{"formula": "MoTe2", "sg": "P-6m2", "lab value": "MoTe2 (2H, P63/mmc): band gap 0.88 eV (300 K, infrared measurement at ambient conditions)", "xc": "LDA (VWN)", "computed energy gap [eV]": 0.8}
{"formula": "Y2Ru4BCP2", "sg": "C2/m", "xc": "PBEsol+DMFT", "computed energy gap [eV]": 0.0}
{"formula": "Pb3O4", "sg": "Pbam", "case": "(100) surface, 6.8 Å film", "lab value": "bulk Pb3O4 (red lead, P42/mbc): band gap 2.14 eV", "xc": "HISS", "computed energy gap [eV]": 3.2}
{"formula": "ZnIn2SnSb4", "sg": "I-42m", "xc": "HSE06", "computed energy gap [eV]": 0.3}
{"formula": "RhCu5", "sg": "C2/m", "xc": "HSE06", "computed energy gap [eV]": 0.0}
{"formula": "RuNi", "sg": "P3m1", "case": "(11-20) surface plane, 7.9 Å film", "xc": "HSE06", "computed energy gap [eV]": 0.0}
{"formula": "Gd2S3-type Sc2O3", "case": "(100) surface plane, 5.6 Å film", "lab value": "bulk Sc2O3 (Ia-3): band gap 6.0 eV (approximate)", "xc": "PBEsol", "computed energy gap [eV]": 3.5}
{"formula": "AuAgIn2Te4", "sg": "Fmm2", "xc": "r2SCAN0", "computed energy gap [eV]": 1.1}
{"formula": "PdAg8", "sg": "I4/mmm", "case": "(100) surface plane, 8.6 Å film", "xc": "r2SCAN+SOC", "computed energy gap [eV]": 0.0}
{"formula": "Sn3Bi6SbAs2", "sg": "C2/m", "xc": "PBEsol", "computed energy gap [eV]": 0.0}
{"formula": "RhAsS", "sg": "Pmn21", "case": "(010) surface, 9.4 Å film", "lab value": "bulk RhAsS (phase not stated): band gap 1.2 eV", "xc": "HSE06", "computed energy gap [eV]": 0.0}
{"formula": "IrCo2AgAl4", "sg": "R-3m", "case": "(11-20) surface plane, 8.4 Å film", "xc": "HSE06", "computed energy gap [eV]": 0.0}
{"formula": "MgMnZn4Se6", "sg": "P-6", "xc": "HSE06", "computed energy gap [eV]": 1.1}
{"formula": "Ba2CaBiO6", "sg": "R-3", "case": "(11-20) surface plane, 9.2 Å film", "xc": "HISS", "computed energy gap [eV]": 0.0}
{"formula": "GaAlSTeSe", "sg": "P1", "xc": "B3LYP", "computed energy gap [eV]": 3.3}
{"formula": "MgNiSi", "sg": "P4/nmm", "case": "(100) surface plane, 9.6 Å film", "xc": "HSE06", "computed energy gap [eV]": 0.0}
{"formula": "Mg3ZnSi4N8", "sg": "C2", "xc": "mTASK", "computed energy gap [eV]": 4.8}
{"formula": "SrCaAu2Zn2", "sg": "P-3m1", "xc": "HSE12s", "computed energy gap [eV]": 0.0}
{"formula": "WV2IrO8", "sg": "Imm2", "case": "(010) surface plane, 9.9 Å film", "xc": "HSE06", "computed energy gap [eV]": 0.0}
{"formula": "Co2Pt2Ni4SiGe3", "sg": "I4mm", "xc": "r²SCAN", "computed energy gap [eV]": 0.0}
{"formula": "Y3AgAl3Ge2", "sg": "P-62m", "xc": "HSE06", "computed energy gap [eV]": 0.0}
{"formula": "Rb3As2", "sg": "C2/c", "xc": "N12", "computed energy gap [eV]": 0.0}
{"formula": "SbAt3", "sg": "R-3", "case": "sheet, 1 layer", "xc": "HSE06+D3(BJ)", "computed energy gap [eV]": 2.2}
{"formula": "FePdNi", "sg": "I4mm", "case": "(100) surface plane, 5.2 Å film", "xc": "PBEsol", "computed energy gap [eV]": 0.0}
{"formula": "MgZn3Te4", "case": "(11-20) thin film, about 11 Å thick, with Se for the outermost Te", "xc": "HISS", "computed energy gap [eV]": 3.3}
{"formula": "CaZnAl", "sg": "Imm2", "xc": "HSE06", "computed energy gap [eV]": 0.0}
{"formula": "SrCuGe3", "sg": "Fmm2", "xc": "HSE06", "computed energy gap [eV]": 0.0}
{"formula": "Y4Au3Zn", "sg": "P4/mmm", "xc": "HSE06", "computed energy gap [eV]": 0.0}
{"formula": "TeO3", "sg": "R-3c", "lab value": "band gap 3.25 eV (VF3-type rhombohedral (phase I, beta-TeO3), powder)", "xc": "DD-PBE0", "computed energy gap [eV]": 3.2}
{"formula": "ZrCo2P2", "sg": "I4/mmm", "case": "(100) surface plane, 3.7 Å film", "xc": "HSE06", "computed energy gap [eV]": 0.0}
{"formula": "Cs2PtTe2", "sg": "C2/m", "xc": "HSE06", "computed energy gap [eV]": 1.8}
{"formula": "InAl5Te3Se3", "sg": "Cm", "xc": "HSE06+D3(BJ)", "computed energy gap [eV]": 2.3}